{"formula": "CuInSe2", "sg": "P3m1", "xc": "PET-OMat-S (machine-learned potential)", "polycrystalline shear modulus in the Voigt-Reuss-Hill approximation [GPa]": 18.36, "isotropic Young's modulus in the Voigt–Reuss–Hill (VRH) scheme [GPa]": 49.08, "C11 [GPa]": 81.25, "C12 [GPa]": 42.62, "C13 [GPa]": 27.81, "C33 [GPa]": 91.72, "experimental value": "CuInSe2 (I-42d): shear modulus = 21.81 GPa (polycrystal, 295 K, from pulse-echo speeds of sound); CuInSe2 (chalcopyrite, I-42d): Young's modulus = 68.8 GPa (ultrasound)"}
{"formula": "In2Sr2O2Te3", "sg": "No. 12", "xc": "SevenNet-l3i5 (machine-learned potential)", "polycrystalline shear modulus in the Voigt-Reuss-Hill approximation [GPa]": 13.96, "isotropic Young's modulus in the Voigt–Reuss–Hill (VRH) scheme [GPa]": 36.50, "isotropic Poisson ratio (VRH)": 0.308, "longitudinal wave speed c_L in a polycrystal [km s⁻¹]": 3.000, "shear sound speed (polycrystalline) [km s⁻¹]": 1.581, "θ_D^el [K]": 175.2}
{"formula": "AuPO4", "sg": "I-4", "xc": "MACE-MPA-0 (machine-learned potential)", "polycrystalline shear modulus in the Voigt-Reuss-Hill approximation [GPa]": 37.67, "isotropic Young's modulus in the Voigt–Reuss–Hill (VRH) scheme [GPa]": 90.51, "C11 [GPa]": 177.4, "C12 [GPa]": -35.97, "C13 [GPa]": 33.51, "C33 [GPa]": 58.01}
{"formula": "Li5NaTePo2", "sg": "No. 44", "xc": "PET-MAD-S 1.6 (machine-learned potential)", "polycrystalline shear modulus in the Voigt-Reuss-Hill approximation [GPa]": 14.30, "isotropic Young's modulus in the Voigt–Reuss–Hill (VRH) scheme [GPa]": 35.69, "highest Γ-point phonon frequency of the simulation cell [1/cm]": 338.0, "mixing energy relative to Na6TePo2 and Li6TePo2 in the Immm structure [meV/atom]": 16.77, "isotropic Poisson ratio (VRH)": 0.248, "longitudinal wave speed c_L in a polycrystal [km s⁻¹]": 3.151}
{"formula": "ordered Cd0.75Zn0.25Te", "sg": "No. 25", "xc": "Stillinger-Weber (force field)", "polycrystalline shear modulus in the Voigt-Reuss-Hill approximation [GPa]": 20.08, "isotropic Young's modulus in the Voigt–Reuss–Hill (VRH) scheme [GPa]": 52.44, "isotropic Poisson ratio (VRH)": 0.306, "longitudinal wave speed c_L in a polycrystal [km s⁻¹]": 3.509, "shear sound speed (polycrystalline) [km s⁻¹]": 1.855, "θ_D^el [K]": 193.5}
{"formula": "HgZnCdSe3", "sg": "Cc", "xc": "DFT (PBEsol)", "polycrystalline shear modulus in the Voigt-Reuss-Hill approximation [GPa]": 18.55, "isotropic Young's modulus in the Voigt–Reuss–Hill (VRH) scheme [GPa]": 50.09, "highest Γ-point phonon frequency of the simulation cell [1/cm]": 210.7, "mixing energy relative to HgZn2Se3 and HgCd2Se3 in the Cc structure [meV/atom]": 1.832, "isotropic Poisson ratio (VRH)": 0.350, "longitudinal wave speed c_L in a polycrystal [km s⁻¹]": 3.519}
{"formula": "ordered Hg0.5Zn0.5S", "sg": "No. 156", "xc": "PET-OMAD-S (machine-learned potential)", "polycrystalline shear modulus in the Voigt-Reuss-Hill approximation [GPa]": 22.08, "isotropic Young's modulus in the Voigt–Reuss–Hill (VRH) scheme [GPa]": 59.49, "C11 [GPa]": 89.39, "C12 [GPa]": 49.95, "C13 [GPa]": 46.77, "C33 [GPa]": 123.2}
{"formula": "GaZnPd4P", "sg": "No. 123", "xc": "PET-OMat-S (machine-learned potential)", "polycrystalline shear modulus in the Voigt-Reuss-Hill approximation [GPa]": 42.57, "isotropic Young's modulus in the Voigt–Reuss–Hill (VRH) scheme [GPa]": 116.1, "C11 [GPa]": 184.6, "C12 [GPa]": 123.8, "C13 [GPa]": 115.3, "C33 [GPa]": 204.2}